Computed values

Task: estimate the revTPSS result for rhombohedral ordered Si0.5Sn0.5 (0001) (space group R-3m) (H-passivated thin film, t = 20.6 Å).
Answer: ionization potential 4.63 eV

Task: estimate the r²SCAN result for hexagonal sodium antimonide (0001) (slab thickness = 4.7 Å).
Answer: ionization potential 2.78 eV
Experiment gives Na3Sb (P63/mmc) an ionisation energy of 3.1 eV (film, photoelectric threshold energy, photoemission threshold).

Task: estimate the r²SCAN result for tetragonal LiBaGaP2 (100) (space group I-4m2) (slab thickness = 7.9 Å).
Answer: ionization potential 3.92 eV

Task: estimate the PBE result for trigonal Sc2InAl3N6 (10-10) (space group P31m) (slab thickness = 14.8 Å).
Answer: ionization potential 4.25 eV

Q: What does PBEsol give for monoclinic AuAlC2N4 (010) (space group C2/m) (slab thickness = 4.8 Å)?
A: The ionization potential is 5.64 eV.

Task: estimate the HSE06@PBE result for a (001) film of HfO2 (about 10 Å thick, with Se for the outermost O).
Answer: ionization potential 6.80 eV

Q: What does BLYP give for orthorhombic Na2CdCl4 (010) (space group Pbam) (slab thickness = 5.9 Å)?
A: The ionization potential is 6.91 eV.

Q: What does r²SCAN give for tetragonal ordered PbS0.5Se0.5 (110) (space group P4/mmm) (slab thickness = 6.0 Å)?
A: The ionization potential is 4.60 eV.

Task: estimate the LAK result for a sheet of 2H-CdI2 (space group P-3m1) (1 layer).
Answer: ionization potential 6.59 eV

Task: estimate the r²SCAN result for the (001) surface of monoclinic ZrO2 (space group P21/c) (5.3 Å film) (remark: doubtful: the cells may differ in a second way, such as a distortion that only some of them made, so their differences needn't come from the stated change).
Answer: ionization potential 7.39 eV

Q: What does PBE+D3(BJ) give for a sheet of GaSe (space group P-6m2) (1 layer)?
A: The ionization potential is 5.86 eV.
Experiment gives GaSe (P-6m2) an ionisation energy of 5.4 eV (ultraviolet photoemission in ultrahigh vacuum).

Task: estimate the PBEsol result for trigonal CSi3 (11-20) (space group P3m1) (slab thickness = 8.4 Å).
Answer: ionization potential 4.65 eV

Q: What does HSE06@PBE give for rhombohedral ordered Hg0.5Mg0.5Te (11-20) (space group R3m) (slab thickness = 9.2 Å)?
A: The ionization potential is 5.78 eV.

Task: estimate the PBE result for the (010) surface of Ge2STe (space group Cm) (6.0 Å film).
Answer: ionization potential 5.01 eV

Q: What does PBE+D3(BJ) give for α-cristobalite silicon dioxide (001) (space group P4_12_12) (slab thickness = 7.0 Å)?
A: The ionization potential is 8.08 eV.
In experiments on SiO2 (amorphous), the ionisation energy is 9.4 eV.

Q: What does PBE+D3(BJ) give for a 2D form of trigonal bismuth iodide (space group P-31m) (1 layer thick)?
A: The ionization potential is 6.45 eV.
Measurements on BiI3 (R-3) find an ionisation energy of 6.3 eV (film, ultraviolet photoelectron spectroscopy).

Q: What does PBEsol give for gallium antimonide (110) (slab thickness = 8.6 Å)?
A: The ionization potential is 4.53 eV.
Experiment gives the (110) surface of GaSb (F-43m) an ionisation energy of 4.76 eV (single crystal, (110) face, photoelectric threshold).

Q: What does r²SCAN give for monoclinic AuTeI (001) (space group P2_1/c) (slab thickness = 7.1 Å)?
A: The ionization potential is 6.25 eV.

Task: estimate the HSE06@PBE result for hexagonal gallium(III) phosphide (10-10) (slab thickness = 6.7 Å).
Answer: ionization potential 5.78 eV
When GaP (F-43m) is measured, the ionisation energy is 6 eV (approximate).

Task: estimate the PBE+D3 result for beta-germanium(IV) nitride (0001) (slab thickness = 7.8 Å).
Answer: ionization potential 5.75 eV

Task: estimate the rev-vdW-DF2 result for a 2D form of monoclinic SnGeSb4Te8 (space group P2/m) (1 layer thick).
Answer: ionization potential 4.96 eV

Task: estimate the LDA result for tetragonal zinc tin antimonide (110) (space group I-42d) (slab thickness = 4.4 Å).
Answer: ionization potential 4.96 eV

Q: What does PBE give for rhombohedral ordered PbS0.6Se0.4 (11-20) (space group R-3m) (slab thickness = 8.5 Å)?
A: The ionization potential is 4.62 eV.

Q: What does PBE give for the (100) surface of Cs5ClBr4 (space group I4/m) (11.3 Å film)?
A: The ionization potential is 5.17 eV.

Task: estimate the HSE06@PBE result for the (110) surface of HfSiO4 (space group I41/amd) (9.4 Å film).
Answer: ionization potential 9.18 eV

Task: estimate the LDA result for orthorhombic ordered GaP0.4As0.6 (100) (space group Imm2) (slab thickness = 7.9 Å).
Answer: ionization potential 5.30 eV

Q: What does HSE06 give for a 2D form of Sb3GaSe4Te2 (remark: doubtful: this k-mesh is coarse for a metal)?
A: The ionization potential is 5.02 eV.

Task: estimate the r2SCAN+D3(BJ) result for a 2D form of rhombohedral Ga3P3H2 (space group R3m) (1 layer thick) (remark: doubtful).
Answer: ionization potential 3.62 eV

Q: What does PBE give for a 2D form of alpha-germanium monoselenide (space group Pnma) (2 layers thick)?
A: The ionization potential is 4.51 eV.
Experimentally, GeSe (orthorhombic layered, Pnma) has an ionisation energy of 5.48 eV (XPS).

Q: What does PBEsol+U give for the (010) surface of HfTiO4 (space group P21/m) (3.8 Å film)?
A: The ionization potential is 7.61 eV.

Task: estimate the LDA result for a 2D form of rhombohedral SnBiInTe4 (space group R3m) (2 layers thick) (remark: doubtful).
Answer: ionization potential 4.78 eV

Task: estimate the LAK result for a 2D form of trigonal ordered GaTe0.5Se0.5 (space group P-3m1) (2 layers thick).
Answer: ionization potential 5.63 eV